We ran r²SCAN on PtCuGa₄ (101) (space group P4/mmm) (thickness t = 10.1 Å) and found that its N(E) within ~0.2 eV of E_F is 0.374 states/eV per atom.

We ran rev-vdW-DF2 on Ta₄Ru (110) (space group I4/m) (thickness t = 10.2 Å) and found that its N(E) within ~0.2 eV of E_F is 1.094 states/eV per atom.

We ran r²SCAN on RuAl₁₂ (space group Im-3) and found that its N(E) within ~0.4 eV of E_F is 0.262 states/eV per atom.

When LaGa₂Ge₂ (11-20) (space group P-3m1) (thickness t = 6.6 Å) is calculated with r²SCAN, the average nearest-neighbor distance ⟨d_NN⟩ is 2.636 angstrom, the film thickness measured between the outermost atomic centers is 4.613 angstrom and the shortest interatomic distance is 2.505 angstrom.

When a (110) film of Y₂NiIn (≈7-Å-thick layer with the outermost In substituted by Ga, indices in the ordered crystal's lattice basis) is calculated with rMS-RPBEl, the work function Φ is 3.06 eV.

When a neutral Co-on-Ni antisite (site 1 of 4) in Co3Ni4Al7 (space group Pm) (28-atom cell, from the pure elements) is calculated with MS-B86bl (remark: doubtful: it includes the strain energy of another functional's geometry), the defect formation energy is -0.22 eV.

When Ti₄CoZn₃ (space group P4/mmm) is calculated with r²SCAN (remark: doubtful: a missing or small moment may come from starting with too little spin, or none), the N(E) within ~0.4 eV of E_F is 0.838 states/eV per atom.

We ran HSE on Re substituting for V in scheelite-type ScVO4 (space group I41/a) (1 in 8) and found that its calculated largest spacing between adjacent energy levels near the Fermi level is 1.740 eV, its calculated E_LUMO − E_HOMO is 1.418 eV, its total spin moment per cell is 2 Bohr magnetons and its largest local magnetic moment (spin contribution) is 0.957 Bohr magnetons. As measured, undoped ScVO4 (I41/amd) has an optical gap of 3.49 eV (77 K, lowest band of the luminescence excitation spectrum).

When C substituting for O (site 1 of 3) in Ta2O5 (space group Cmmm) (1 in 20) is calculated with PBEsol+SOC, the total spin moment per cell is 1.996 Bohr magnetons, the largest local magnetic moment (spin contribution) is 0.691 Bohr magnetons and the maximum on-site orbital magnetic moment (absolute value) is 0.005 Bohr magnetons.

When Nb₄V₂Mo₃ (10-10) (space group P-3m1) (thickness t = 15.5 Å) is calculated with r2SCAN+D3(BJ)-ATM+SOC, the work function Φ is 3.89 eV.

We ran HSE on Na₂CdTiO₄ (space group I-4) and found that its calculated largest spacing between adjacent energy levels near the Fermi level is 4.378 eV and its calculated E_LUMO − E_HOMO is 4.378 eV.

When AgIn₅ (space group Cmmm) is calculated with MACE-MPA-0 (machine-learned potential), the wavenumber of the lowest-lying optical phonon at the Brillouin zone centre (negative if imaginary) is 33.23 cm^-1.

When the (100) surface of MgSn2Sb2 (space group Cmc21) (9.5 Å film) is calculated with SG4, the N(E) within ~0.2 eV of E_F is 0.283 states/eV per atom.

We ran r2SCAN+rVV10 on Zr on the Al site (Zr_Al) in WAlO₄ (space group C2/m) (substituted fraction x = 1/6) (remark: doubtful: the cell's symmetry or starting geometry may have kept it from a lower structure) and found that its substitutional energy is 0.71 eV.

When a neutral Ga-on-Zn antisite (next to 2 Ga and 1 Zn) in Ba3Zn4Ga2 (space group C2/m) (27-atom cell, from the pure elements) is calculated with r2SCAN+SOC (remark: doubtful: it includes the strain energy of another functional's geometry), the defect formation energy is -0.60 eV.

We ran GGA-PBEsol on La₂PdAs (001) (space group Cmcm) (thickness t = 6.5 Å) and found that its E_surf is 1.17 J/m².